Simulation summary

Formula & Symmetry & System & experiment & Functional & Result \\
\hline
monoclinic SnSiO$_{4}$ & P2$_{1}$, monoclinic & - & - & GGA-PBE & a-axis lattice constant 7.593 angstrom; b-axis length 7.587 angstrom; c lattice constant 7.598 angstrom; angle between the a and c axes of the conventional cell 90.05 degrees \\
Mn2Fe3Ni7 & Fmmm & - & - & r²SCAN & a-axis lattice constant 5.224 angstrom; b-axis length 6.744 angstrom; c lattice constant 15.67 angstrom \\
rhombohedral LaAlO$_{3}$ & - & - & a = 3.793 Å (perovskite, pseudocubic perovskite cell), density 6.51 g/cm³ (pseudocubic perovskite, single crystal, 298 K) & DFT-LDA & a-axis lattice constant 5.309 angstrom; c lattice constant 12.95 angstrom; crystal density 6.742 g/cc; average distance from each atom to its closest neighbor 2.002 angstrom; average nearest-neighbor distance around La (CN = 12) 2.654 angstrom \\
cubic SrHg & Pm$\bar{3}$m, cubic & silver substitutional on mercury, 1-in-16 replacement & - & r²SCAN & a-axis lattice constant 3.962 angstrom; ⟨d⟩ from the doped site to its 8 NNs 3.420 angstrom; relative change in volume per atom -0.276 % \\
orthorhombic CdHgS$_{2}$ & Pmn2$_{1}$, orthorhombic & - & - & r²SCAN & a-axis lattice constant 4.189 angstrom; b-axis length 7.230 angstrom; c lattice constant 6.821 angstrom; crystal density 6.063 g/cc; average distance from each atom to its closest neighbor 2.553 angstrom; minimum atomic pair distance r$_{min}$ 2.549 angstrom \\
orthorhombic Ta$_{3}$WMo$_{2}$ & Amm2, orthorhombic & - & - & r²SCAN & a-axis lattice constant 4.632 angstrom; b-axis length 3.211 angstrom; c lattice constant 13.52 angstrom; crystal density 15.17 g/cc; average distance from each atom to its closest neighbor 2.724 angstrom; minimum atomic pair distance r$_{min}$ 2.700 angstrom \\
WMo3Se2Te6 & P3m1 & V substituting for Mo (site 1 of 3), 1 in 9 & - & rVV10 & a-axis lattice constant 3.547 angstrom; c lattice constant 27.66 angstrom; ⟨d⟩ from the doped site to its 6 NNs 2.631 angstrom; relative change in volume per atom -0.377 % \\
ScSn3 & P63/mmc & Lu substituting for Sc, 25% Lu & - & r²SCAN & a-axis lattice constant 6.336 angstrom; c lattice constant 5.707 angstrom; ⟨d⟩ from the doped site to its 12 NNs 3.288 angstrom; relative change in volume per atom 0.740 % \\
zinc-blende InAs & F-43m & Pb substituting for In, 12.5% Pb & - & GGA-PBEsol & a-axis lattice constant 6.149 angstrom; ⟨d⟩ from the doped site to its 4 NNs 2.758 angstrom; relative change in volume per atom 2.880 % \\
tetragonal BaSc$_{4}$Si$_{3}$ & P4/mmm, tetragonal & manganese substitutional on scandium, with 12.5% manganese & - & GGA-PBE & a-axis lattice constant 4.562 angstrom; c lattice constant 8.935 angstrom; ⟨d⟩ from the doped site to its 9 NNs 2.975 angstrom; relative change in volume per atom -2.503 % \\
orthorhombic HfTi$_{3}$CN & Amm2, orthorhombic & - & - & GGA-PBEsol & a-axis lattice constant 3.117 angstrom; b-axis length 6.983 angstrom; c lattice constant 7.283 angstrom \\
HfZr2Ni3Al3 & Amm2 & - & - & GGA-PBEsol & a-axis lattice constant 3.441 angstrom; b-axis length 11.81 angstrom; c lattice constant 6.846 angstrom; crystal density 7.379 g/cc; average distance from each atom to its closest neighbor 2.551 angstrom; minimum atomic pair distance r$_{min}$ 2.419 angstrom \\
Heusler LiPd$_{2}$Ge & Fm$\bar{3}$m, cubic & gold substitutional on palladium, 1-in-16 replacement & - & r²SCAN & a-axis lattice constant 6.047 angstrom; ⟨d⟩ from the doped site to its 8 NNs 2.640 angstrom; relative change in volume per atom 0.955 % \\
monoclinic Hf$_{3}$W$_{3}$C$_{5}$ & Cm, monoclinic & - & - & GGA-PBEsol & a-axis lattice constant 5.438 angstrom; b-axis length 9.409 angstrom; c lattice constant 5.463 angstrom; angle between the a and c axes of the conventional cell 109.5 degrees \\
GaIn2P2As & P3m1 & Pb substituting for Ga, 1 in 4 & - & DFT-LDA & a-axis lattice constant 4.127 angstrom; c lattice constant 10.03 angstrom; ⟨d⟩ from the doped site to its 4 NNs 2.699 angstrom; relative change in volume per atom 3.610 % \\
WMoTe$_{4}$ & - & indium substitutional on molybdenum in a sheet, 1-in-6 replacement & - & GGA-PBE & a-axis lattice constant 3.531 angstrom; b-axis length 6.441 angstrom; thickness d from the bottommost to the topmost atom 4.208 angstrom; ⟨d⟩ from the doped site to its 8 NNs 3.072 angstrom; per-atom area change ΔA/A$_{0}$ 2.815 % \\
rhombohedral AlRu & R$\bar{3}$m, rhombohedral & - & AlRu (B2, Pm-3m): density 7.95 g/cm³ & GGA-PBEsol & a-axis lattice constant 4.210 angstrom; c lattice constant 5.153 angstrom; crystal density 8.066 g/cc; average distance from each atom to its closest neighbor 2.576 angstrom; average nearest-neighbor distance around Al (CN = 8) 2.577 angstrom \\
bcc Fe & Im$\bar{3}$m, cubic & - & a = 2.866 Å (bcc, powder XRD), density 7870 kg/m³, or 7.87 g/cm³ (at STP) & GGA-PBE & a-axis lattice constant 2.833 angstrom; crystal density 8.153 g/cc; average distance from each atom to its closest neighbor 2.454 angstrom; minimum atomic pair distance r$_{min}$ 2.454 angstrom \\
YTaSe6 & Pm & - & - & PBE+D3(BJ) & a-axis lattice constant 5.293 angstrom; b-axis length 3.608 angstrom; c lattice constant 9.595 angstrom; crystal density 6.771 g/cc; average distance from each atom to its closest neighbor 2.612 angstrom; angle between the a and c axes of the conventional cell 95.61 degrees \\
monoclinic ZrTi$_{3}$Si$_{4}$ & Pm, monoclinic & niobium substitutional on titanium (site 2 of 3), 1-in-12 replacement & - & GGA-PBE & a-axis lattice constant 5.106 angstrom; b-axis length 3.689 angstrom; c lattice constant 6.677 angstrom; ⟨d⟩ from the doped site to its 7 NNs 2.658 angstrom; relative change in volume per atom 0.196 % \\
monoclinic Hg$_{2}$Zn$_{3}$S$_{2}$Te$_{3}$ & Cm, monoclinic & - & - & GGA-PBEsol & a-axis lattice constant 7.321 angstrom; b-axis length 4.227 angstrom; c lattice constant 17.58 angstrom \\
rhombohedral InAlS$_{3}$ & R3c, rhombohedral & - & - & GGA-PBE & a-axis lattice constant 6.365 angstrom; c lattice constant 17.03 angstrom \\
tetragonal AlSc$_{2}$InN$_{4}$ & I4/mmm, tetragonal & - & - & GGA-PBEsol & a-axis lattice constant 4.429 angstrom; c lattice constant 8.865 angstrom \\
rhombohedral CaS & R$\bar{3}$m, rhombohedral & arsenic substitutional on sulfur, biaxial ε$_{∥}$ = +1.2% on (111), doping level 1/16 & - & GGA-PBE & a-axis lattice constant 4.086 angstrom; c lattice constant 9.841 angstrom; ⟨d⟩ from the doped site to its 6 NNs 2.938 angstrom; relative change in volume per atom 0.146 % \\
rock-salt HfC & - & - & a = 4.636 Å (powder, X-ray diffraction), density 12.65 g/cm³ (ceramic) & GGA-PBE & a-axis lattice constant 4.652 angstrom; crystal density 12.57 g/cc; average distance from each atom to its closest neighbor 2.326 angstrom; minimum atomic pair distance r$_{min}$ 2.326 angstrom \\
trigonal HfNbAlC & P$\bar{3}$m1, trigonal & gallium substitutional on aluminum, 1-in-8 replacement & - & GGA-PBE & a-axis lattice constant 3.202 angstrom; c lattice constant 14.11 angstrom; ⟨d⟩ from the doped site to its 12 NNs 3.069 angstrom; relative change in volume per atom -0.121 % \\
HfTaCN & R3m & - & - & GGA-PBEsol & a-axis lattice constant 3.163 angstrom; c lattice constant 15.54 angstrom \\
trigonal MgZn$_{2}$O$_{3}$ & P3m1, trigonal & - & - & GGA-PBE & a-axis lattice constant 3.295 angstrom; c lattice constant 15.73 angstrom \\
beta-CuAlO$_{2}$ & - & - & - & GGA-PBEsol & a-axis lattice constant 5.210 angstrom; b-axis length 6.326 angstrom; c lattice constant 5.296 angstrom \\
wurtzite AlN & - & germanium substitutional on aluminum, biaxial ε$_{∥}$ = -1.5% on (0001), doping level 1/18 & - & GGA-PBE & a-axis lattice constant 3.082 angstrom; c lattice constant 5.122 angstrom; ⟨d⟩ from the doped site to its 4 NNs 2.027 angstrom; relative change in volume per atom 1.295 % \\
NaH & Fm-3m & - & a = 4.897 Å (NaCl type), density 1.36 g/cm³ (rock salt, X-ray density) & GGA-PBE & a-axis lattice constant 4.834 angstrom; crystal density 1.411 g/cc; average distance from each atom to its closest neighbor 2.417 angstrom; average nearest-neighbor distance around Na (CN = 6) 2.417 angstrom \\
rhombohedral MgZnTe$_{2}$ & R3m, rhombohedral & - & - & r²SCAN & a-axis lattice constant 4.436 angstrom; c lattice constant 43.81 angstrom \\